Computed values

Crystal  Symmetry  System  Method  Remark  Volume [Å³ per atom]  lab value
SrPb3S2Se2  R-3m  -  PBEsol  -  27.4  -
Ni2PAsSe6  Cm, #8  -1.2% biaxial strain in the (001) plane  LDA  -  19.5  -
Cd2K5As3  I4/mmm, #139  -  PET-OMat-S (machine-learned potential)  -  31.5  -
CoNi3Si4  Pm  -  SevenNet-l3i5 (machine-learned potential)  -  12.1  -
AgScBr4  P2/m, #10  -1.6% uniaxial strain along [001]  vdW-DF-C09  -  27.2  -
Sn3HfO8  Pm, #6  -1.6% uniaxial strain along [100]  PBE  -  18.5  -
aluminum orthoniobate  P-4m2, #115  at 4 GPa  PBE  -  9.8  -
beta-Fe2PO5  -  +0.8% uniaxial strain along [001]  PBEsol  -  11.1  unstrained Fe2PO5 (I41/amd): volume = 11.08 Å³/atom (293 K, diffraction)
MnPtFe  Imm2, #44  -  PBE  not the ground state  14.0  -
KAgCl2  P-3m1  -  r²SCAN  -  25.6  -
Pb2LuAsO6  P4/mmm, #123  at 20 GPa  r²SCAN  -  12.1  -
γ-tellurium(IV) oxide  P212121, #19  +1.5% biaxial strain in the (001) plane  MACE-MPA-0 (machine-learned potential)  -  17.3  unstrained TeO2 (P212121): volume = 15.23 Å³/atom (diffraction)
Sb2Te3  Immm  -  PBEsol  -  30.6  Sb2Te3 (R-3m): volume = 31.97 Å³/atom (302 K, diffraction)
FeCo  Cmmm, #65  -1% biaxial strain in the (001) plane  revPBE  -  11.6  unstrained FeCo (Pm-3m): volume = 11.66 Å³/atom (diffraction)
Ni3Rh3Mn2  P-4m2, #115  -  PBE  -  12.5  -
ordered W0.375Mo0.625N  P-3m1, #164  -2% uniaxial strain along [1-100]  PET-OMat-S (machine-learned potential)  -  10.1  -
Ga8ScBa  C2/m, #12  -  PET-OMat-S (machine-learned potential)  -  21.0  -
WTiO5  I4mm, #107  at 9 GPa  PBE  -  16.5  -
diamond cubic elemental silicon  -  -  LDA  -  19.6  volume = 20.02 Å³/atom (diffraction)
Ga3P2As  Cc  -  PET-OMat-S (machine-learned potential)  -  21.8  -
Rb2Cs2PI  R-3m  -  PET-MAD-S 1.6 (machine-learned potential)  -  54.3  -
ordered ZnSn0.5Ge0.5O3  R3, #146  +0.75% biaxial strain in the (10-10) plane  rigid-ion Morse (force field)  -  10.3  -
Cu2ZnSnO4  P-3m1  -0.8% biaxial strain in the (0001) plane  PBEsol  -  12.9  -
tricalcium tungstate  R-3, #148  at 16 GPa  SevenNet-l3i5 (machine-learned potential)  -  12.8  Ca3WO6 (P21/c) at ambient pressure: volume = 12.91 Å³/atom (diffraction)